Computed values

HfMoN2 [P-6m2], (10-10) biaxial strain, ε∥ = -2.25%, ε⊥ = 0 by r²SCAN => density of states N(E) averaged over approximately EF ± 0.2 eV 0.340 states/eV per atom, strain energy Es 25.52 meV/atom, average of the two in-plane principal stresses (tension taken as positive) -17.02 GPa
Ge2Hf2Nb [P4/mbm] by HSE06 (remark: doubtful: it includes the strain energy of another functional's geometry) => formation energy per atom -0.78 eV/atom
Bi2CN2O2 [P6_3/mmc] by PBEsol => softest optical mode frequency at q = 0 (negative if unstable) 21.67 1/cm, average ε∞ 6.587, long-wavelength index of refraction (isotropic average) 2.566, double refraction (ne − no) 0.575
BGeMn [P2_1/m], at the lattice parameters of MnBSi by HSE06 => calculated energy gap 0.00 eV
IrTa4 [I4/m] by LDA => calculated energy gap 0.00 eV
BIn3N2P2 [P3m1], -1.2% (0001) biaxial strain by PBEsol => density of states N(E) averaged over approximately EF ± 0.2 eV 0.121 states/eV per atom, strain energy Es 3.062 meV/atom, average of the two in-plane principal stresses (tension taken as positive) -2.261 GPa
AgCNS [C2/c] by PBEsol (remark: doubtful: it relaxed to a cell whose proportions differ from the given one's by over 8%) => hole conductivity effective mass (directional harmonic mean) 1.055 m₀
MoS8W3 [Imm2], -2% (010) biaxial strain by r²SCAN+D3(BJ) => calculated energy gap 1.14 eV; vs experiment: Mo0.25W0.75S2 (alloy, P63/mmc): optical gap = 1.9 eV (1 layer, reflectance contrast at room temperature)
HfP2Sb2Zr3 [P3m1], -1% (10-10) biaxial strain by PET-OMAD-S (machine-learned potential) => volume 20.3 Å³/atom
Mo6NbTa5 [Immm] by PET-OMat-S (machine-learned potential) => formation energy per atom -0.16 eV/atom
As2Ga5P3 [C2] by r²SCAN => calculated minimum direct band gap 1.760 eV; vs experiment: GaP0.6As0.4 (alloy, F-43m): smallest direct gap = 2.16 eV (polycrystal, 1e+17 carriers per cm³, 300 K, electroreflectance)
CdI3 [C2] by PET-OMAD-S (machine-learned potential) => formation energy per atom -0.58 eV/atom
In2BNP2 [Cm] by MS0 (remark: doubtful: it includes the strain energy of another functional's geometry) => formation energy per atom -0.07 eV/atom
C18H12Br4 [P-1], +2.4% (001) biaxial strain by r²SCAN+D3(BJ) => strain energy Es 0.712 meV/atom, average of the two in-plane principal stresses (tension taken as positive) 0.339 GPa
CsPbSb [P6_3mc] by r²SCAN => Debye temperature derived from elastic moduli 127.0 K
CrCuPd6 [P4/mmm] by PBEsol+DMFT (remark: not the ground state) => largest local d moment surviving at long times in the paramagnet 4.176 μB, largest instantaneous d-shell moment m_inst 4.287 μB
β-InSe [P63/mmc], +2% biaxial strain in the (0001) plane by SevenNet-l3i5+D3(BJ) (machine-learned potential) => volume 30.7 Å³/atom
AlKS2 [C2] by PBEsol => electron effective mass m* 0.37 m₀
AlSe [I4/mmm] by PBEsol => formation energy per atom -0.57 eV/atom
Cu2SiSe3 [Cc], +1.5% biaxial strain in the (100) plane by r²SCAN => longest Se bond length in the first coordination shell 2.468 Å, strain along the (100) plane normal -0.951 %
Co2Fe3Mn6Ni [Cm], Cm-ordered, unlike-pair fraction 33% by r²SCAN => calculated energy gap 0.00 eV
Nb6NiPt [Pm-3] by HSE06 => formation energy per atom -0.27 eV/atom
CaK2Se2 [P-3m1], +1.6% biaxial strain in the (10-10) plane, other dimensions held by r²SCAN => strain energy Es 2.262 meV/atom, average of the two in-plane principal stresses (tension taken as positive) 0.766 GPa
FeTl3 [P4_2/mnm] by r²SCAN => density of states N(E) averaged over approximately EF ± 0.4 eV 0.534 states/eV per atom, electron spin polarization in an energy window around EF -15.93 %, maximum local spin moment 2.889 μB
Au6SnTi [C2/m] by PBEsol => density of states N(E) averaged over approximately EF ± 0.2 eV 0.486 states/eV per atom
Br2ISi [C2/m] by CAM-B3LYP => calculated energy gap 7.26 eV
Hf4LaO14Y3 [R-3m], (0001) biaxial strain, ε∥ = -1.5%, ε⊥ = 0 by r²SCAN (remark: doubtful: two programs disagree under PBEsol) => strain energy Es 8.989 meV/atom
CoMnY [Pmma] by WC => calculated energy gap 0.00 eV
C6H8Cl2N2Pd [P2/c], +2% (010) biaxial strain by r²SCAN => calculated energy gap 1.63 eV
LiAl2NbO6 [R3] by MACE-MPA-0 (machine-learned potential) => elastic constant C44 61.26 GPa, polycrystalline Poisson's ratio ν (Hill average) 0.279, longitudinal wave speed cL in a polycrystal 7.468 km s⁻¹, aggregate shear-wave velocity VS 4.132 km s⁻¹, Debye temperature derived from elastic moduli 639.1 K
cubic Mn2O3 by AM05 => maximum local spin moment 3.793 μB; vs experiment: Mn2O3 (Pbca): ordered moment = 4.2 μB (for Mn, 2 K, neutron powder diffraction)
Hg3Te7Zn4 [Cm] by Stillinger-Weber (force field) => bulk modulus K 48 GPa